## monoclinic aluminum monoselenide in No. 12
rev-vdW-DF2 results
calculated largest energy gap near the Fermi level: 1.265 eV
calculated energy of the lowest unoccupied state relative to the highest occupied state: 1.265 eV

## Ta6CN5 in Amm2, (010) surface, 13.7 Å film
RPBE results
work function φ: 4.27 eV

## (010) double perovskite La₂LiO₆Ta surface, 8.6 Å film
SevenNet-l3i5 (machine-learned potential) results
surface energy γ: 0.91 J/m²

## BaSrF2ClI in Pm, Te substituting for Cl (9-fold site), 25% Te
r2SCAN+rVV10 results
calculated largest energy gap near the Fermi level: 2.913 eV
calculated energy of the lowest unoccupied state relative to the highest occupied state: 0.807 eV

## triclinic ordered Ge₀.₇Si₀.₃ in No. 1, neutral V_Si (site 3 of 3), 30-atom cell
DFT-PBE results
calculated energy of the lowest unoccupied state relative to the highest occupied state: 0.000 eV

## monoclinic Hg₃S₂Te in No. 5, Se_S, 1 in 8
PBE+D3(BJ) results
substitution energy: 0.08 eV

## monoclinic CoPt₃Si₄ in No. 8
DFT-PBEsol results
mean atomic volume: 14.0 Å3/atom

## cubic InIr₃ in No. 221, Zn_In, 1 in 8
DFT-PBEsol results
substitution energy: -0.13 eV

## HfSnTe2Se2 in C2
DFT (r2SCAN) results
a: 8.939 Å
cell length b: 11.14 Å
unit cell dimension c: 6.369 Å
D_calc: 5.341 g/cm^3
average nearest-neighbour interatomic distance: 2.600 Å
average nearest-neighbor distance around Te (CN = 2): 2.750 Å

## tetragonal cadmium indium sulfide in No. 82
DFT (r2SCAN) results
CBM effective mass: 0.22 m_0
lab value: CdIn2S4 (Fd-3m): electron mass 0.19 m_e (single crystal, density-of-states mass from Seebeck and Hall measurements)

## cubic C₃GeZr₄ in No. 215
PET-MAD-S 1.6 (machine-learned potential) results
Voigt–Reuss–Hill shear modulus: 39.07 GPa
Hill-averaged Young's modulus: 106.6 GPa
c11: 181.5 GPa
c12: 105.4 GPa
c44: 39.76 GPa
maximum phonon frequency at Γ (simulation cell): 608.6 cm^-1

## 3R-molybdenum diselenide, 2D sheet, 1 layer
rev-vdW-DF2 results
electron affinity (EA): 4.03 eV

## (112̄0) rhombohedral CSi₃ surface in No. 160, 6.8 Å film
PBE+D3 results
work function φ: 4.75 eV

## orthorhombic ordered W₀.₈Mo₀.₂Si₂ in No. 69, Re_W (site 1 of 2), 1 in 12
DFT (r2SCAN) results
electronic DOS in a window of about ±0.4 eV centered on the Fermi energy: 0.106 states/eV per atom

## trigonal AgCoCuPd in No. 156
DFT-PBEsol results
mean atomic volume: 14.8 Å3/atom

## (112̄0) trigonal AlGa₂NP₂ surface in No. 156, 3.6 Å film
PBE+D3(BJ) results
valence band maximum below the vacuum level: 5.79 eV

## HfSSe in P-3m1, sheet, 2 layers
DFT (LDA) results
remark: doubtful
electron affinity (EA): 5.33 eV

## monoclinic Al₃N₆Sc₂Y in No. 8, neutral V_Al (6-fold site), 24-atom cell
revPBE results
net spin magnetisation per cell: 0.999 μB
largest local magnetic moment (spin contribution): 0.287 μB

## V2TaMoC4 in C2/m, (010) surface, 7.5 Å film
DFT (r2SCAN) results
work function φ: 4.31 eV

## orthorhombic Al₆AsP₅ in No. 25, neutral V_P (site 2 of 3), 24-atom cell
hybrid DFT (HSE06) results
calculated largest energy gap near the Fermi level: 1.030 eV
calculated energy of the lowest unoccupied state relative to the highest occupied state: 0.000 eV

## (010) monoclinic ordered Sc₀.₅In₀.₅N surface in No. 12, 8.2 Å film
DFT (LDA) results
work function φ: 4.59 eV

## monoclinic CdHgS₆Zn₄ in No. 6
MACE-MPA-0+D3(BJ) (machine-learned potential) results
B_0: 70 GPa

## tetragonal ordered Mg₀.₅Zn₀.₅Cl₂ in No. 115
hybrid DFT (HSE06) results
calculated largest energy gap near the Fermi level: 5.734 eV
calculated energy of the lowest unoccupied state relative to the highest occupied state: 5.734 eV

## orthorhombic ordered TiSi₀.₅Ge₀.₅ in No. 47, Ga_Si, 1 in 8
PET-OMat-S (machine-learned potential) results
substitution energy: 0.20 eV

## monoclinic Mg₅O₆Zn in No. 12, N_O (next to 4 Mg and 2 Zn), 1 in 12
SevenNet-l3i5 (machine-learned potential) results
substitution energy: 4.99 eV

## rutile germanium oxide in No. 136, Al_Ge, 1 in 8
PET-MAD-S 1.6 (machine-learned potential) results
substitution energy: -2.00 eV

## Heusler Ni2MnSn in Fm-3m, (110) surface, 4.2 Å film
DFT-PBE results
magnetization M: 1.13 μB/atom

## (001) orthorhombic C₃NbTa₂ surface in No. 71, 4.7 Å film
PET-OMat-S (machine-learned potential) results
surface energy γ: 3.07 J/m²

## L10 PtNi in P4/mmm, (110) surface, 3.8 Å film
DFT-PBEsol results
average nearest-neighbour interatomic distance: 2.513 Å
extent of the slab's atomic coordinates along the surface normal: 1.830 Å
minimum interatomic distance: 2.513 Å

## (100) orthorhombic Ag₃Sn surface, 9.6 Å film
DFT-PBEsol results
average nearest-neighbour interatomic distance: 2.900 Å
extent of the slab's atomic coordinates along the surface normal: 7.288 Å
minimum interatomic distance: 2.881 Å

## metallic rhodium, (110) surface slab, about 8 Å thick, with Ni for the outermost Rh
rev-vdW-DF2 results
calculated band gap E_g: 0.00 eV

## Nb2W2S5Te3 in Cm
hybrid DFT (HSE06) results
calculated band gap E_g: 0.00 eV